| Formula | Space group | System | Method | Remark | Result | experiment |
|---|---|---|---|---|---|---|
| C₁₈H₁₂N₄ | P-1, #2 | +3% biaxial strain in the (001) plane, other dimensions held | non-SCC DFTB+LJ (tight binding) | doubtful | hole mass (harmonic mean over directions) 7.603 m_e | - |
| Zr2Co3Ni | R-3m | +1.5% biaxial strain in the (10-10) plane | DFT (LDA) | - | density of states within about 0.2 eV of the Fermi level 1.308 states/eV per atom | - |
| La₂CoLiC | P4/mmm, #123 | - | MACE-MPA-0 (machine-learned potential) | - | elastic constant C44 16.76 GPa; Poisson's ratio (Hill average) 0.318; longitudinal speed of sound in a polycrystal 4.360 km/s; transverse speed of sound in a polycrystal 2.253 km/s; elastic Debye temperature 273.3 K | - |
| ScSiO | R-3m | - | DFT-r2SCAN | - | formation energy -2.26 eV/atom | - |
| Cd₄SnSe₅ | I4/mmm, #139 | - | DFT-r2SCAN | - | volume 23.9 Å³/atom | - |
| Ag₂GeS₃ | Cmc2₁, #36 | - | evGW0@r2SCAN | - | calculated smallest direct gap 1.951 eV | smallest direct gap = 2.13 eV (powder, UV-vis diffuse reflectance) |
| Mg₃GaN₃ | P6₃/mmc, #194 | - | PET-OMat-S (machine-learned potential) | without LO-TO splitting | highest zone-center phonon frequency 836 cm-1 | - |
| Ti₃PtSi₄ | Pm, #6 | -0.75% uniaxial strain along [001] | DFT-r2SCAN | - | longest distance from Si to its first shell of neighbours 2.813 Å; mean transverse strain 0.237 % | - |